First-principles data

At the r2SCAN meta-GGA level, Ti5Ir (Cmmm) shows an average volume per atom of 16.2 Å^3/atom.

According to r2SCAN meta-GGA, hcp ruthenium (P6<sub>3</sub>/mmc, #194) has an average volume per atom of 13.6 Å^3/atom. As measured, Ru (P63/mmc) has a volume of 13.55 Å³/atom (diffraction).

According to r2SCAN meta-GGA, rubidium hexaboride (RbB<sub>6</sub>) (Pm-3m, #221) has an average volume per atom of 11.1 Å^3/atom.

According to rev-vdW-DF2, Na3Ba2Cu2 (Cmmm) has an average volume per atom of 34.4 Å^3/atom.

At the r2SCAN meta-GGA level, MgIrZn2 (Cmcm) shows an average volume per atom of 16.3 Å^3/atom.

According to r2SCAN meta-GGA, BaP<sub>10</sub>Si<sub>7</sub> (P1, #1) has an average volume per atom of 20.6 Å^3/atom.

At the HSE06+D3 level, Ag<sub>2</sub>CdS<sub>3</sub>SeSi (Cm, #8) shows an average volume per atom of 22.2 Å^3/atom.

According to HSE06 hybrid DFT, GaInO<sub>3</sub> II has an average volume per atom of 11.5 Å^3/atom. As measured, GaInO3 (P63/mmc) has a volume of 11.42 Å³/atom (diffraction).

At the HSE06 hybrid DFT level, BaTe<sub>4</sub>Y<sub>2</sub> (Pnma, #62) shows an average volume per atom of 35.6 Å^3/atom. In experiments on it, the volume is 34.95 Å³/atom (diffraction).

According to r2SCAN meta-GGA, MoTa<sub>4</sub> (I4/m, #87) has an average volume per atom of 17.5 Å^3/atom.

At the r2SCAN+rVV10 level, AsCdSbSn (Cc, #9) shows an average volume per atom of 31.0 Å^3/atom.

According to r2SCAN meta-GGA, Pd2Al13 (I4/m) has an average volume per atom of 16.6 Å^3/atom.

According to r2SCAN meta-GGA, AuLa<sub>4</sub>Rh<sub>3</sub> (Pmm2, #25) has an average volume per atom of 24.6 Å^3/atom.

At the r2SCAN meta-GGA level, Hf<sub>2</sub>N<sub>4</sub>Zr (Cmcm, #63) shows an average volume per atom of 12.0 Å^3/atom.

According to r2SCAN meta-GGA, ClEr<sub>3</sub>O<sub>4</sub> (Cmcm, #63) has an average volume per atom of 16.3 Å^3/atom.

At the HSE06 hybrid DFT level, brookite (titanium dioxide) shows an average volume per atom of 10.6 Å^3/atom. In the lab, it shows a volume of 10.72 Å³/atom (diffraction).

According to r2SCAN+rVV10, CdInSbTe (Pca21) has an average volume per atom of 34.7 Å^3/atom.

According to r2SCAN meta-GGA, Al<sub>2</sub>Cu<sub>2</sub>S<sub>3</sub>Se (C2, #5) has an average volume per atom of 19.1 Å^3/atom.

According to HSE06 hybrid DFT, Ag<sub>2</sub>BeSe<sub>4</sub>Sn (I-4, #82) has an average volume per atom of 24.6 Å^3/atom.

According to r2SCAN meta-GGA, Hf<sub>4</sub>N<sub>4</sub>Ti (I4/m, #87) has an average volume per atom of 12.4 Å^3/atom.

At the r2SCAN meta-GGA level, Sc3Hf2Sb3 (P63/mcm) shows an average volume per atom of 22.4 Å^3/atom.

At the r2SCAN+rVV10 level, Ga<sub>2</sub>Pt<sub>2</sub>Zn (P-3m1, #164) shows an average volume per atom of 16.0 Å^3/atom.

At the r2SCAN+rVV10 level, CoScTe (F-43m, #216) shows an average volume per atom of 18.0 Å^3/atom.

According to HSE06+D3, As<sub>4</sub>HgSn<sub>2</sub>Zn (I-4, #82) has an average volume per atom of 25.7 Å^3/atom.

According to r2SCAN meta-GGA, 2H-copper aluminum oxide (P6<sub>3</sub>/mmc, #194) has an average volume per atom of 9.9 Å^3/atom. Experimentally, CuAlO2 (P63/mmc) has a volume of 9.99 Å³/atom (diffraction).

According to r2SCAN meta-GGA, HgHo<sub>2</sub>Pb<sub>3</sub> (Amm2, #38) has an average volume per atom of 27.1 Å^3/atom.

According to r2SCAN meta-GGA, ErMg<sub>5</sub>Rh<sub>6</sub> (Cmmm, #65) has an average volume per atom of 15.4 Å^3/atom.

At the r2SCAN+rVV10 level, Cl<sub>6</sub>Hg<sub>3</sub>Te<sub>2</sub>Zr (P2<sub>1</sub>/c, #14) shows an average volume per atom of 29.1 Å^3/atom.

At the r2SCANh level, chalcopyrite copper gallium telluride shows an average volume per atom of 27.2 Å^3/atom.

At the r2SCAN meta-GGA level, Ag2CdZn3In2S8 (P1) shows an average volume per atom of 22.7 Å^3/atom.

According to r2SCAN+rVV10, InMg<sub>2</sub>O<sub>6</sub>Ta (R3, #146) has an average volume per atom of 11.1 Å^3/atom.

At the HSE06 hybrid DFT level, barium polonide (BaPo) (Fm-3m, #225) shows an average volume per atom of 46.4 Å^3/atom.